| Compound | Space group | Functional | Theoretical smallest direct gap [eV] | measured |
|---|---|---|---|---|
| trigonal ordered In0.5Ga0.5N | P3m1, #156 | PBE+D3(BJ) | 0.238 | In0.5Ga0.5N (alloy, wurtzite, P63mc): band gap 1.75 eV (film, 295 K, optical absorption) |